At the r²SCAN level, SrC2N2S2 [C2/c, no. 15] (-1% biaxial strain parallel to (001)) shows a volume of 18.9 Å³ per atom. Measurements on unstrained SrC2N2S2 (C2/c) find a volume of 19.12 Å³/atom (diffraction).
At the PBE+D3 level, AlGa3B4N4P4 [P-6m2, no. 187] (+3% biaxial strain parallel to (0001)) shows a calculated band gap of 0.24 eV.
According to GW (G₀W₀@PBE), YScSi2O7 [C2, no. 5] has a calculated smallest direct gap of 7.627 eV.
At the PBE level, ZnHgSeTe [Pmm2, no. 25] (+1.5% biaxial strain parallel to (001)) shows a volume of 30.3 Å³ per atom.
At the PW91 level, Fe2RuNi [R-3m] shows a density of states within about 0.2 eV of the Fermi level of 1.167 states/eV per atom, a mean Fermi velocity of 2.937 10⁵ m/s, a spin polarisation near the Fermi level of -20.79 % and a largest spin moment on one atom of 2.181 μB.
According to MACE-MPA-0 (machine-learned potential), ScBa2Cu3O7 [Pmmm, no. 47] (under an applied pressure of 4 GPa) has a volume of 12.8 Å³ per atom.
According to PBEsol, kesterite-type CZTS (-1% biaxial strain parallel to (001)) has a lattice constant a of 5.329 Å, a lattice constant c of 10.91 Å, a density of 4.713 g/cm³, a mean distance to the nearest neighbour of 2.301 Å, a shortest distance from Cu to its first shell of neighbours of 2.274 Å and a longest distance from Cu to its first shell of neighbours of 2.276 Å. In the lab, unstrained Cu2ZnSnS4 (kesterite, I-4) shows a = 5.434, c = 10.842 Å (X-ray powder diffraction). In the lab, unstrained Cu2ZnSnS4 (tetragonal, I-4) shows a density of 4.6 g/cm³.
At the revPBE level, LuInGa2O6 [R3, no. 146] shows a volume of 12.2 Å³ per atom.